Calculations on Ba2TiRuO6 [P4/mmm, tetragonal] with PBEsol yield a volume of 12.5 Å³ per atom.
Calculations on Ti2Si3C5 [R3m, rhombohedral] (-2.4% biaxial strain in the (0001) plane) with PBEsol yield an electron effective mass of 0.71 electron masses.
With SevenNet-0 (machine-learned potential), we obtain for InGaScAlSe6 [R3] a volume of 23.7 Å³ per atom.
With PBE+D3(BJ), we obtain for PbSiAs2 [R3m] (+1.5% biaxial strain in the (0001) plane) a volume of 29.0 Å³ per atom.
With rev-vdW-DF2, we obtain for ZrSnPtSe6 [R3, rhombohedral] (-1.6% biaxial strain in the (0001) plane) a strain normal to the (0001) plane of 1.849 %.
With PBE, we obtain for Ge2N2O [Cmc21, orthorhombic] a volume of 14.4 Å³ per atom. As measured, it has a volume of 13.68 Å³/atom (diffraction).
With r2SCAN, we obtain for RbBiO2 [R-3m] a formation energy of -1.32 eV per atom.
With r2SCAN, we obtain for V2TlO5 [Pmn21, orthorhombic] a magnetic moment of 0.12 μB per atom.
With optB88-vdW, we obtain for RbYAl8 [C2/m, monoclinic] (+1.5% biaxial strain in the (010) plane, other dimensions held) (remark: doubtful) a density of states within about 0.2 eV of the Fermi level of 0.269 states/eV per atom.
Calculations on BiFe2SbO6 [Cm] with PBE yield a magnetic moment of 0.99 μB per atom.
With HSE06@PBE, we obtain for AuInS3 [Cc, monoclinic] (on the lattice of AuGaS3) (remark: doubtful: the step to a band edge, which was taken from another method's bands, may not hold here) a calculated smallest direct gap of 0.865 eV.
Calculations on Pt6GeSi2 [P-6] with rev-vdW-DF2 yield a density of states within about 0.2 eV of the Fermi level of 0.207 states/eV per atom.
Calculations on titanium dioxide(B) [C2/m, monoclinic] (+3.6% uniaxial strain along [010], other dimensions held) with LDA yield an electron effective mass of 2.31 electron masses. Measurements on unstrained TiO2 (anatase, I41/amd) find an electron mass of 1 m_e (single crystal).
Calculations on ordered Mg0.5Zn0.5Te [P3m1, trigonal] with PBEsol (remark: without LO-TO splitting) yield a highest zone-center phonon of 285 cm⁻¹.
With r²SCAN+rVV10, we obtain for zinc-blende GaN [F-43m] (+2.4% uniaxial strain along [001]) an energy relative to the unstrained cell of 3.252 meV/atom and a uniaxial stress, positive in tension of 4.372 GPa.
Calculations on KMnBi [P4/nmm, tetragonal] with PBEsol yield a bulk modulus of 22 GPa.
With PBE+D3(BJ), we obtain for TaWS4 [Cm, monoclinic] a volume of 17.9 Å³ per atom.
Calculations on Ba2SrO3 [P-3m1, trigonal] with PW91 yield an electron effective mass of 0.51 electron masses.
Calculations on CoPt [Pm-3m] with PBE yield a formation energy of 0.09 eV per atom. Measurements on CoPt (P4/mmm) find a formation enthalpy of -26.8 kJ/mol, or -0.139 eV/atom (ordered).
With r2SCAN, we obtain for a two-dimensional (2D) nanosheet of titanium oxybromide a work function of 4.84 eV.
With optB88-vdW, we obtain for ZrMoS4 [P2/m, monoclinic] (at 4 GPa) a volume of 18.5 Å³ per atom.
Calculations on CdMg3Sn2O8 [Imm2, orthorhombic] with PBEsol yield a formation energy of -2.14 eV per atom.
With LAK, we obtain for YNb [Cm, monoclinic] a volume of 26.2 Å³ per atom.
With PW91, we obtain for B1 silver bromide (+1% biaxial strain in the (111) plane, other dimensions held) (remark: doubtful) a hole mass (harmonic mean over directions) of 0.591 m_e. In experiments on unstrained AgBr (Fm-3m), the hole mass is 0.79 m_e (single crystal, polaron mass; one of two values from band anisotropy, cyclotron resonance).